Mn3Al2Si3O12 (space group Ia-3d) by r2SCAN+U -> bulk modulus 179 GPa [experiment: bulk modulus 170.7 GPa (garnet, 298 K, isothermal, Hill average from single-crystal constants, resonance)]
SrCu2O2 (space group I41/amd) by vdW-DF-cx -> volume 14.4 Å³ per atom
tetragonal FeTe by r2SCAN+rVV10, at 300 K with vibrations -> volume 25.5 Å³ per atom [experiment: FeTe (P63/mmc): volume 17.67 Å³/atom (diffraction)]
Heusler AlZrNi2 by rVV10 -> energy of formation -0.60 eV per atom
Magnéli phase Ti4O7, on the r2SCAN+U structure by LC-ωPBE -> computed band gap 6.73 eV [experiment: Ti4O7 (phase not stated): optical gap 0.25 eV (low-temperature phase, absorption onset near 5 um, optical absorption onset)]
hexagonal FeGe (space group P6/mmm) by r2SCAN0 -> lattice constant a 5.082 Å, lattice constant c 4.208 Å [experiment: a = 4.983, c = 4.049 Å (B35 (CoSn-type) kagome, above CDW transition, single crystal, 150 K, synchrotron single-crystal XRD)]
Ni2NbAl intermetallic (space group Fm-3m, no. 225), on the r2SCAN structure by RPA -> cohesive energy 5.09 eV per atom
KSbSe2 (space group P-1, no. 2) by optB86b-vdW -> computed band gap 1.29 eV
zinc blende ZnS by rev-vdW-DF2 -> longitudinal speed of sound 5.35 km/s, transverse speed of sound 2.84 km/s, Debye temperature 345 K [experiment: longitudinal speed of sound 5.51 km/s (β), transverse speed of sound 2.56 km/s (sphalerite), Debye temperature 310 K (sphalerite)]
La3Se4 (lanthanum selenide) (space group I-43d, no. 220) by optB88-vdW -> net moment 0.00 μB per atom
VOCl (space group Pmmn, no. 59), on the r2SCAN+U+rVV10 structure by HSE06 hybrid DFT -> computed band gap 3.03 eV [experiment: band gap 2.0 eV (orthorhombic layered oxyhalide (FeOCl type), optical absorption)]
Bi2Ba3TeO9 (space group P-3c1, no. 165) by DFT (PBEsol) -> energy of formation -2.00 eV per atom
CsBi3Se5 (cesium bismuth selenide) (space group Pnma, no. 62) by rev-vdW-DF2 -> lattice constant a 22.577 Å, lattice constant b 4.171 Å, lattice constant c 12.473 Å [experiment: a = 22.74, b = 4.171, c = 12.472 Å (293 K, diffraction, on the paper's own axes)]
delta′-LiAl3 (space group Pm-3m) by optB88-vdW -> isotropic shear modulus 40.0 GPa, isotropic Young's modulus 98.4 GPa, isotropic Poisson's ratio 0.228, elastic constant C11 129 GPa, elastic constant C12 26.1 GPa, elastic constant C13 26.1 GPa
In2Li2GeSe6 (space group Cc, no. 9), on the r2SCAN+rVV10 structure by HISS -> computed band gap 2.48 eV [experiment: band gap 2.3 eV]
VLaI5O16 (space group P2_1/c, no. 14) by BEEF-vdW -> lattice constant a 7.766 Å, lattice constant b 18.496 Å, lattice constant c 12.856 Å, cell angle β 124.36 degrees
monoclinic GeP by r2SCAN meta-GGA -> cohesive energy 3.66 eV per atom
zinc blende InAs by PBE+D3 -> energy of formation -0.18 eV per atom [experiment: formation enthalpy -58.6 kJ/mol, or -0.304 eV/atom (298 K)]
D022 Al3Ti (space group I4/mmm, no. 139) by DFT (PBEsol) -> lattice constant a 3.816 Å, lattice constant c 8.553 Å [experiment: a = 3.85, c = 8.59 Å (D0_22)]
CdCl2 (cadmium chloride) (space group R-3m, no. 166) by BEEF-vdW (remark: without LO-TO splitting) -> top optical phonon 211 cm⁻¹
alpha-BiB3O6 (space group C2) by LAK -> volume 11.5 Å³ per atom [experiment: volume 11.13 Å³/atom (diffraction)]
CuSO4 (space group Pnma), on the r2SCAN+rVV10 structure by HSE06 hybrid DFT (remark: on the structure from r²SCAN+rVV10) -> electronic permittivity 3.03
rock-salt CaSe (space group Fm-3m), on the r2SCAN+rVV10 structure by LC-ωPBE -> computed least direct gap 8.94 eV [experiment: smallest direct gap 4.9 eV (NaCl structure, 2 K, at X)]
TbIG (Fe5Tb3O12) by revPBE+D3 -> bulk modulus 150 GPa